Simulation summary

Compound  Space group  Case  Functional  Remark  Cell volume per atom [Å³/atom]  experiment
ordered Zr$_{0.75}$Ti$_{0.25}$N  Pmmm  +0.8% biaxial strain in the (010) plane  DFT-PBE  -  12  -
InSrH$_{3}$  Pm$\bar{3}$m  -  PET-OMat-S (machine-learned potential)  -  15  -
Ru$_{2}$PtNi  P3m1  -0.5% biaxial strain in the (0001) plane  PET-OMAD-S (machine-learned potential)  -  13  -
TiMoCoAl  Pmmm  -  EAM (force field)  doubtful: it relaxed to a cell whose proportions differ from the given one's by over 8%  16  -
GaAlO$_{3}$  R32  -  MACE-MPA-0+D3(BJ) (machine-learned potential)  -  9  -
GaTlSe$_{2}$  R$\bar{3}$m  -  PET-OMat-S (machine-learned potential)  -  25  GaTlSe2 (I4/mcm): volume 26.01 Å³/atom (diffraction)
Zn₃SSeTe  P3m1  (0001)-plane biaxial strain: +1.5%  DFT-PBE  -  25  -
SrCaCu$_{2}$O$_{4}$  I4/mmm  -1% biaxial strain in the (001) plane  CHGNet 0.3.0 (machine-learned potential)  -  13  -